Calculated properties

N12 run on RbCaIrH6 in F-43m finished: lowest optical phonon frequency at Γ (imaginary shown as negative) = 88.19 cm-1, mean electronic dielectric constant ε_∞ = 3.675, zero-frequency electronic refractive index (directional average) = 1.917, Δn (n_e − n_o) = 0.000
PET-MAD-S 1.6+D3(BJ) (machine-learned potential) run on monoclinic Ca₄PAsI₂ in P2/m finished: V/N = 29.7 Å³/atom
HSE06 run on MgAu2ZnAl in P3m1 finished: incompressibility = 93 GPa
LAK run on RbNaTl2BrCl3 in Pm (remark: doubtful: it includes the strain energy of another functional's geometry) finished: ΔE_f = -1.72 eV atom⁻¹
r2SCAN run on tetragonal Zn₃Ga in I4/mmm finished: volumetric mass density = 7.321 g/cm³, ⟨d_NN⟩ = 2.768 angstrom, lattice parameter along the a axis = 3.914 angstrom, c-axis length = 7.873 angstrom, mean Ga-site bond distance (CN = 12) = 2.773 angstrom
r2SCAN run on tetragonal BaSr₂SnC in P4/mmm finished: ΔE_f = -0.10 eV atom⁻¹
optB88-vdW run on tetragonal SnNI in P4/nmm finished: V/N = 24.4 Å³/atom
PBEsol run on Zr2SnN in R3m, on the lattice of Ti2SnN (remark: doubtful) finished: bulk resistivity × MFP, c direction = 28.23 10⁻¹⁶ Ω m²
optPBE-vdW run on Pt3Al in I4/mcm finished: density of states within about 0.4 eV of the Fermi energy = 0.544 states/eV per atom
HSE06 run on tetragonal NaLaGeO₄ in P4/nmm, using the NaLaHfO₄ cell parameters finished: calculated VBM–CBM gap = 2.34 eV
PBEsol run on tetragonal Cd₂ZnSeTe₂ in I-4m2, strained +2.4% in shear between [001] and [100] finished: calculated smallest direct gap = 0.545 eV
PBEsol run on monoclinic MgLi₂SnSe₃Te in Cm finished: incompressibility = 32 GPa
rVV10 run on Na2ThCl6 in P-31m finished: V/N = 28.2 Å³/atom
r²SCAN+SOC run on tetragonal CsCoO₂ in P4/nmm (remark: not the ground state) finished: net spin moment = 1.00 Bohr magnetons per atom
PBEsol+D3(BJ) run on trigonal GaInAsN in P3m1 (remark: doubtful: it includes the strain energy of another functional's geometry) finished: ΔE_f = 0.06 eV atom⁻¹
vdW-DF3-opt2 run on tetragonal PtPd₂Cd in P4/mmm, using the PtPd₂In cell parameters finished: density of states within about 0.2 eV of the Fermi energy = 0.926 states/eV per atom, mean Fermi speed = 3.465 10⁵ m/s
r2SCAN run on epsilon-Cu3Sn in Pmmn, -1.2% biaxial strain in the (010) plane finished: lattice parameter along the a axis = 4.229 angstrom, cell parameter along the b axis = 5.560 angstrom, c-axis length = 4.731 angstrom, volumetric mass density = 9.235 g/cm³, ⟨d_NN⟩ = 2.604 angstrom, shortest Sn–neighbor distance in the first coordination shell = 2.687 angstrom; vs measured: Cu3Sn (Pmmn): a = 4.32, b = 5.49, c = 4.74 Å (diffraction, on the paper's own axes); unstrained Cu3Sn (orthorhombic Cu3Ti type, Pmmn): density = 8.9 g/cm³
HSE06 run on monoclinic SnPbGe₄S₂Te₄ in Cm, (001) biaxial strain, ε = -1.5% finished: lattice parameter along the a axis = 22.62 angstrom, cell parameter along the b axis = 4.103 angstrom, c-axis length = 7.303 angstrom, volumetric mass density = 6.119 g/cm³, ⟨d_NN⟩ = 2.765 angstrom, shortest Sn–neighbor distance in the first coordination shell = 2.664 angstrom
TASK run on rhombohedral Mg₂AlGa₃O₈ in R-3m finished: calculated smallest direct gap = 5.710 eV
PET-OMat-S (machine-learned potential) run on cubic HfNi₄Au in F-43m finished: lowest optical phonon frequency at Γ (imaginary shown as negative) = 117.7 cm-1
PET-MAD-S 1.6 (machine-learned potential) run on BaCF in C2/m (remark: without LO-TO splitting) finished: top zone-centre optical mode = 1910 cm-1
r²SCAN+D3(BJ) run on rhombohedral InAl₃N₄ in R3m finished: lowest optical phonon frequency at Γ (imaginary shown as negative) = 93.19 cm-1, mean electronic dielectric constant ε_∞ = 4.913, zero-frequency electronic refractive index (directional average) = 2.216
SOGGA run on orthorhombic SnSi₃C₂Ge₂ in Pmm2 finished: ΔE_f = 0.34 eV atom⁻¹
r2SCAN run on Ag8SF6 in R-3 finished: harmonic mean of the directional hole effective masses = 1.228 m0